DFT results

KAlTe2 in P42/m
functional: rVV10
calculated bandgap: 1.72 eV

C5H5NO3 in P-1
functional: HSE06+D3(BJ)
calculated bandgap: 4.59 eV

scheelite-type BaMoO4 in I41/a, -3% uniaxial strain along [100]
functional: HSE06 hybrid DFT
calculated bandgap: 5.69 eV
measured: unstrained BaMoO4 (I41/a): band gap 4.43 eV (Urbach fit of absorption edge)

SnBrI in Pnma, +1.5% biaxial strain in the (001) plane
functional: HSE06 hybrid DFT
calculated bandgap: 2.99 eV

Ga3Al4P6As in R3m
functional: evGW0@PBEsol
calculated bandgap: 1.72 eV

stannite copper cadmium germanium selenide in I-42m
functional: BLYP
calculated bandgap: 0.00 eV
measured: band gap 1.2 eV (tetragonal stannite, single crystal, 300 K, optical absorption)

elemental sulfur in P21/c
functional: HSE06+D3
calculated bandgap: 3.52 eV
measured: S (native sulfur, Fddd): band gap 2.6 eV (approximate)

Ta3B4 in Immm, -0.75% uniaxial strain along [001]
functional: r2SCAN meta-GGA
calculated bandgap: 0.00 eV